[PBE+D3(BJ)] PbMnCl2I2 (space group P2/m): mean atomic volume = 31.5 A^3/atom
[DFT (PBE)] Ti₂PtZn (space group No. 99): mean atomic volume = 15.8 A^3/atom
[PET-OMAD-S (machine-learned potential)] InAlAsP (space group No. 8): mean atomic volume = 24.0 A^3/atom
[r2SCAN+D3(BJ)] WMoSe₃Te (space group No. 12): mean atomic volume = 21.8 A^3/atom
[DFT (PBEsol)] Li₄H₃O₃Br (space group No. 11): mean atomic volume = 11.8 A^3/atom [measured: volume 12.19 Å³/atom (diffraction)]
[DFT (PBE)] FeB-type ZrGe: mean atomic volume = 18.9 A^3/atom
[Stillinger-Weber (force field)] Zn3S2Se (space group P3m1): mean atomic volume = 20.9 A^3/atom
[DFT (PBE)] Ga₂AlAsSb₂ (space group No. 44): mean atomic volume = 27.8 A^3/atom
[MACE-MPA-0 (machine-learned potential)] Pb3SeTe2 (space group I4/mmm): mean atomic volume = 33.7 A^3/atom
[bond-order (force field)] Cd₄TeSe₃ (space group No. 215): mean atomic volume = 29.1 A^3/atom
[DFT (PBEsol)] Zn₄Se₃Te (space group No. 38): mean atomic volume = 23.8 A^3/atom
[DFT (PBE)] ScGe (space group No. 63): mean atomic volume = 19.3 A^3/atom
[DFT (PBEsol)] Ta₂O₅ (space group No. 65): mean atomic volume = 13.8 A^3/atom [measured: Ta2O5 (Pmmm): volume 12.73 Å³/atom (diffraction)]
[MACE-MPA-0 (machine-learned potential)] La₄Sn₃ (space group No. 220): mean atomic volume = 33.5 A^3/atom
[DFT (PBE)] Ga₅As₃Sb₂ (space group No. 8): mean atomic volume = 26.1 A^3/atom
[rigid-ion Morse (force field)] CoNiZr₂O₆ (space group No. 146): mean atomic volume = 11.9 A^3/atom
[SevenNet-l3i5 (machine-learned potential)] MgSnAs₂ (space group No. 160): mean atomic volume = 28.5 A^3/atom
[r2SCAN meta-GGA] CdHgTe₂ (space group No. 115): mean atomic volume = 35.4 A^3/atom
[PET-OMAD-S (machine-learned potential)] RuSeTe (space group No. 31): mean atomic volume = 20.3 A^3/atom
[revTPSS] zinc-blende CdTe (space group F-43m): mean atomic volume = 35.2 A^3/atom [measured: volume 34.01 Å³/atom (diffraction)]
[r2SCAN meta-GGA] Ba3NBi (space group Pm-3m): mean atomic volume = 34.1 A^3/atom
[PET-OMAD-S (machine-learned potential)] Ta4Nb2N3 (space group C2/m): mean atomic volume = 13.1 A^3/atom
[PET-OMat-S (machine-learned potential)] HfZrN₂ (space group No. 12): mean atomic volume = 11.9 A^3/atom
[PET-OMat-S+D3(BJ) (machine-learned potential)] Zr₃S₄Se₂ (space group No. 12): mean atomic volume = 22.7 A^3/atom
[PET-MAD-S 1.6+D3(BJ) (machine-learned potential)] Sr₂ZrTiO₆ (space group No. 225): mean atomic volume = 12.9 A^3/atom
[DFT (PBEsol)] Ga₃B₃As₂N₄ (space group No. 8): mean atomic volume = 11.1 A^3/atom
[PET-OMat-S (machine-learned potential)] Pt₆CoIrSi₈ (space group No. 8): mean atomic volume = 14.8 A^3/atom
[PET-OMat-S (machine-learned potential)] CoCu (space group No. 187): mean atomic volume = 11.3 A^3/atom
[DFT (PBE)] HgZnSe₂ (space group No. 186): mean atomic volume = 27.0 A^3/atom
[r2SCAN meta-GGA] Ti₃NiSi₄ (space group No. 6): mean atomic volume = 14.1 A^3/atom
[DFT-LDA] InAl₃P₂Sb₂ (space group No. 25): mean atomic volume = 25.0 A^3/atom
[r2SCAN+rVV10] LiSe (space group No. 194): mean atomic volume = 19.2 A^3/atom